{"formula": "NbO(PO4)", "sg": "No. 9", "xc": "DD-r²SCANH with spin-orbit coupling", "excess of the least direct gap over the band gap by DD-r2SCANH [eV]": 0.12}
{"formula": "Mg3HgS4", "sg": "Pmn21", "case": "(010) surface", "xc": "DFT-r2SCAN", "ionization energy [eV]": 6.60}
{"formula": "LiVO3", "sg": "No. 148", "case": "temperature: 900, bands: hse06, carriers: electrons, doping: 19", "xc": "AMSET without the carriers' screening of phonons (r²SCAN's bands fitted to HSE06's, with spin-orbit coupling)", "Seebeck coefficient with 10¹⁹ electrons per cm³ at 900 K by AMSET [μV/K]": -637, "peak power factor with electrons at 900 K by AMSET [μW/(cm K²)]": 3.6, "peak power factor with electrons at 900 K by AMSET along the best axis [μW/(cm K²)]": 5.1, "ratio of the best axis's peak power factor with electrons at 900 K by AMSET to the worst axis's at that doping": 8.3, "peak figure of merit with electrons at 900 K for an assumed lattice": 0.31}
{"formula": "TaGa", "sg": "No. 63", "xc": "DFT-r2SCAN", "formation energy [eV per atom]": -0.27}
{"formula": "Pb2MgUO6", "sg": "P21/c", "case": "wavelength: 193, thickness: 2000, diameter: 80, bias: 5, gap: HSE06, bands: hse06", "xc": "HSE06, with r²SCAN's spin-orbit correction", "theoretical band gap in the photodiode [eV]": 2.59}
{"formula": "hexagonal K2GeF6", "sg": "No. 186", "xc": "r²SCAN+rVV10", "volume [Å³ per atom]": 14.0, "experimental value": "K2GeF6 (P-3m1): volume = 14.13 Å³/atom (diffraction)"}
{"formula": "ordered Ga0.5Al0.5N", "sg": "No. 33", "case": "temperature: 600, bands: hse06, carriers: holes, doping: 19", "xc": "derived from AMSET without the carriers' screening of phonons (r²SCAN's bands fitted to HSE06's, with spin-orbit coupling), and from the phonons' Boltzmann equation (r²SCAN)", "peak figure of merit with holes at 600 K for the lattice scaled from 300 K": 0.0114}
{"formula": "Hf8N5", "sg": "No. 115", "xc": "DFT-r2SCAN", "magnetic moment [μB per atom]": 0.00}
{"formula": "TiCrMn", "sg": "No. 38", "xc": "DFT-r2SCAN", "bulk modulus [GPa]": 104}
{"formula": "Sc3P2S", "sg": "No. 71", "xc": "DFT-r2SCAN", "formation energy [eV per atom]": -1.90}
{"formula": "CaNiSn3", "sg": "No. 107", "case": "(112) surface, no spin", "xc": "DFT-r2SCAN", "surface energy [J/m²]": 0.63}
{"formula": "BaZn2O3", "sg": "No. 36", "xc": "r²SCANh", "theoretical least direct gap [eV]": 3.29, "density [g/cm³]": 5.90, "energy above competing phases [meV/atom]": 9}
{"formula": "NaCl-type HfC", "case": "(100) surface", "xc": "DFT-r2SCAN", "work function [eV]": 4.16, "experimental value": "work function = 3.26 eV (single crystal, (100) face, cold field emission tip, from FN slope and energy distribution, field emission FN plot)"}
{"formula": "Ga4GeSb2Se", "sg": "I-42m", "xc": "DFT-r2SCAN", "lattice thermal conductivity along c at 300 K by the Boltzmann equation in r2SCAN [W/(m K)]": 8.30}
{"formula": "SrCu2O2", "sg": "I41/amd", "xc": "r²SCAN+U", "density [g/cm³]": 5.64, "energy above competing phases [meV/atom]": -11, "experimental value": "density = 5.54 g/cm³ (single crystal, X-ray density, X-ray diffraction)"}
{"formula": "MgZn2S3", "sg": "No. 36", "case": "temperature: 300, mass of: Mg, mass: 65.4", "xc": "Boltzmann equation in the hybrid HSE06, with Mg's mass set to 65.4", "mean lattice thermal conductivity at 300 K by the Boltzmann equation in HSE06, with one element's mass changed [W/(m K)]": 25.00, "lattice thermal conductivity in its best direction at 300 K by the Boltzmann equation in HSE06, with one element's mass changed [W/(m K)]": 25.61, "lattice thermal conductivity in its worst direction at 300 K by the Boltzmann equation in HSE06, with one element's mass changed [W/(m K)]": 24.53, "ratio of the best direction's lattice thermal conductivity to the worst's at 300 K by the Boltzmann equation in HSE06, with one element's mass changed": 1.04, "mean lattice thermal conductivity with one isotope of each element at 300 K by the Boltzmann equation in HSE06, with one element's mass changed [W/(m K)]": 26.67, "mean width of the phonons, as a share of their frequency, at 300 K by the Boltzmann equation in HSE06, with one element's mass changed [%]": 1.69}
{"formula": "Ag2ZnSnTe3Se", "sg": "Cm", "xc": "DFT-PBEsol", "density [g/cm³]": 6.02, "energy above competing phases [meV/atom]": 85, "states at Fermi level [per eV per atom]": 0.06}
{"formula": "NaBiGeTe3", "sg": "No. 156", "xc": "r²SCAN+rVV10", "formation energy [eV per atom]": -0.42}
{"formula": "ErBiO3", "sg": "R3c", "xc": "HSE06, on the structure from r²SCANh, of the electrons alone, at long wavelengths", "refractive index in HSE06": 2.126, "birefringence in HSE06": 0.027}
{"formula": "AgCu2AsTe4", "sg": "No. 82", "case": "temperature: 300", "xc": "Boltzmann equation in r²SCAN+rVV10", "remark": "without scattering by electrons; metallic, and in good metals electrons carry most of the heat; the lattice part leaves out scattering by electrons, so may be too high", "mean lattice thermal conductivity at 300 K by the Boltzmann equation in r2SCAN [W/(m K)]": 2.10, "lattice thermal conductivity in r2SCAN with dispersion forces at 300 K in the worst direction [W/(m K)]": 1.88, "ratio of the lattice thermal conductivity in r2SCAN with dispersion forces at 300 K in the best direction to that in the worst": 1.18}
{"formula": "Fe13Ge2", "sg": "P-1", "case": "(1-21) surface", "xc": "DFT-r2SCAN", "surface energy [J/m²]": 2.15}
{"formula": "Ag3Au2Sn", "sg": "No. 70", "xc": "DFT-r2SCAN", "formation energy [eV per atom]": -0.03}
{"formula": "tetragonal zircon BiVO4", "sg": "No. 141", "case": "element: Bi", "xc": "r²SCAN, harmonic", "lowest optical phonon at Γ (negative if imaginary) by r2SCAN [cm⁻¹]": 65, "highest phonon at Γ without the LO shift by r2SCAN [cm⁻¹]": 877, "lowest phonon among the waves that double the cell (negative if imaginary) by r2SCAN [cm⁻¹]": 32, "most imaginary phonon (negative, or 0 if there is none) by r2SCAN [cm⁻¹]": 0, "top of the phonon spectrum by r2SCAN [cm⁻¹]": 930, "mean phonon frequency by r2SCAN [cm⁻¹]": 342, "experimental value": "highest zone-centre phonon = 858 cm⁻¹ (Raman)"}
{"formula": "YPd4", "sg": "No. 74", "xc": "DFT-r2SCAN", "density [g/cm³]": 10.04, "energy above competing phases [meV/atom]": 35, "cohesive energy [eV/atom]": 4.77, "states at Fermi level [per eV per atom]": 0.51}